DFT results

At the PBEsol+DMFT at 600 K with U = 7.5 eV, paramagnetic level, alpha-CrSr₂O₄ (u: 7.5, double counting: following, kelvin: 600) shows a DMFT spectral gap in the paramagnetic state of 0.0 eV, a m*/m_band (DMFT) of 4.7, a γ_DMFT per f.u. of 105.0 mJ/(mol K²), a max. long-lived local moment mz (DMFT, PM phase) of 1.9 μ_B and a largest equal-time local moment ⟨m_z²⟩^(1/2) from dynamical mean-field theory (DMFT) of 2.32 μ_B. As measured, CrSr2O4 (I4/mmm) has a band gap of 0.3 eV (film, in-plane optical conductivity).

At the r2SCAN level, devitrite (Ca₃Na₂Si₆O₁₆) shows a volume of 13.3 Å^3/atom. In experiments on it, the volume is 12.95 Å³/atom (diffraction).